Calculations on a (10-13) slab of wurtzite gallium monophosphide (P63mc, hexagonal) with DFT (r2SCAN) yield a surface energy σ of 1.01 J/m^2. As measured, GaP (zinc-blende, F-43m) has a surface energy of 1.9 J/m² ((110) face).
Calculations on SrVS3 (Cmc21, orthorhombic) with DFT (r2SCAN) (remark: the magnetic order is undecided) yield a net spin moment of 0.20 μB per atom.
With DFT (r2SCAN), we obtain for Y2CuGaGe2 (Pmm2, orthorhombic) a shear modulus G of 64 GPa and an elastic modulus (E) of 157 GPa.
With PBEsol, with the gap widened to HSE06's, we obtain for Cu2CdSiTe2S2 (C2, monoclinic) an optical dielectric constant ε_∞ with the gap opened to match HSE06 of 8.1 and a static permittivity ε_s (HSE06-corrected band gap) of 11.0.
With r2SCAN+U, we obtain for Cu2Ta2O7 (C2/c, monoclinic) a maximum on-site magnetic moment of 0.71 μB, a J_s of 0.00 T and a magnetic energy difference ΔE = E_other − E_FM (lowest-energy other order) of -4 meV per magnetic atom.
With DFT (r2SCAN), we obtain for MoPt (P4/mmm, tetragonal) a bulk modulus B of 285 GPa.
Calculations on MgHgZn2S4 (I-4, tetragonal) (temperature: 300) with Boltzmann equation in the hybrid HSE06 yield an average κ_L at 300 K (HSE06, BTE) of 4.32 W m-1 K-1, a HSE06 lattice thermal conductivity along the least conductive direction at 300 K of 3.93 W m-1 K-1, a κ_ph anisotropy ratio (max/min, 300 K, HSE06-BTE) of 1.15, an avg. phonon linewidth/frequency (300 K, BTE, HSE06) of 1.80 % and a relative coherence contribution to the lattice thermal conductivity at 300 K (BTE, HSE06) of 2.57 %.
Calculations on NbAs3O8 (Pc, monoclinic) with DFT (r2SCAN) yield a net spin moment of 0.00 μB per atom.
With DFT (r2SCAN), we obtain for Zr4SiC3 (P63/mmc, hexagonal) a ρ of 6.06 g/cm³, a signed distance to the hull of all other phases (positive above) of 54 meV atom⁻¹, an E_coh of 7.23 eV per atom and a density of states at the Fermi energy of 0.24 per eV per atom.
With DFT (r2SCAN), we obtain for a (01-18) slab of Hf4C3N (R-3m, rhombohedral) a surface energy σ of 1.81 J/m^2.
Calculations on HfMnGe (P-62m, hexagonal) with DFT (r2SCAN) yield a maximum on-site magnetic moment of 3.35 μB, a J_s of 0.66 T, an absolute value of the spin polarization at E_F of 3 % and a magnetic energy difference ΔE = E_other − E_FM (lowest-energy other order) of 84 meV per magnetic atom.
With DFT (r2SCAN), we obtain for SrAl9ZrO15(BO3) (P63/m) a cell volume per atom of 9.4 A^3/atom.
With DFT (r2SCAN), we obtain for NbWMo (Fmm2, orthorhombic) a width of the hyperbolic energy window of 0.00 eV, a C*_ab of 2, a CIE 1976 lightness (L*) of 80.6, a CIELAB a* of 2, a color coordinate b* of 0.0 and a minimum ħω_p over polarizations of 7.18 eV.
Calculations on KZn4Sb3O12 (R3, rhombohedral) with hybrid DFT (HSE06) yield a calculated energy gap of 3.75 eV.
Calculations on Sc2InO (P63/mmc, hexagonal) (temperature: 300) with DFT (r2SCAN) yield a four-phonon scattering fraction for heat-carrying modes at 300 K from the Boltzmann transport equation with r2SCAN of 9.6 % and a thermal-conductivity-weighted median phonon mean free path at 300 K from r2SCAN BTE calculations of 22.1 nm.
Calculations on Pr4InGe3 (Pmm2, orthorhombic) with DFT (r2SCAN) (remark: 4f moments left out; the magnetic order is undecided) yield a maximum on-site magnetic moment of 0.13 μB, a J_s of 0.01 T and an absolute value of the spin polarization at E_F of 12 %.
With DFT (r2SCAN), we obtain for CaSc2Pt3 (P4/mmm, tetragonal) a ρ of 10.52 g/cm³, a signed distance to the hull of all other phases (positive above) of -3 meV atom⁻¹, an E_coh of 5.75 eV per atom and a density of states at the Fermi energy of 0.50 per eV per atom.
With r2SCAN+rVV10, we obtain for K4Pd(PO4)2 (P-1, triclinic) a net spin moment of 0.00 μB per atom.
Calculations on Ca3YSe4 (Cmmm, orthorhombic) with r2SCAN+rVV10 yield a calculated energy gap of 0.00 eV.
Calculations on Cs4FeO3 (P-1, triclinic) with r2SCAN+U yield a formation energy from the elements of -1.40 eV per atom.
Calculations on YCu2ScTe4 (P3m1) (temperature: 300) with Boltzmann equation in r2SCAN+rVV10 yield an orientation-averaged phonon thermal conductivity at 300 K from r²SCAN Boltzmann transport calculations of 3.39 W m-1 K-1, a κ_lat along the lowest-conductivity axis (T = 300 K, BTE, r²SCAN) of 2.62 W m-1 K-1, a r2SCAN Boltzmann-transport lattice thermal conductivity anisotropy (highest/lowest direction) at 300 K of 1.44, an average phonon linewidth-to-frequency ratio at 300 K from the Boltzmann transport equation with r2SCAN of 2.36 % and a relative coherence contribution to the lattice thermal conductivity at 300 K (BTE, r2SCAN) of 4.34 %.
With hybrid DFT (HSE06), we obtain for Cd4ZnTe5 (R3m, rhombohedral) a calculated energy gap of 1.57 eV. Measurements on Cd4ZnTe5 (alloy, F-43m) find a band gap of 1.57 eV (300 K, optical transmission cut-on).
With DFT (r2SCAN), we obtain for Sr2LaFe2O7 (Cmme) a shear modulus G of 76 GPa and an elastic modulus (E) of 194 GPa.
With r2SCAN+U, we obtain for LuV2O6 (P-1, triclinic) a shear modulus G of 68 GPa and an elastic modulus (E) of 168 GPa.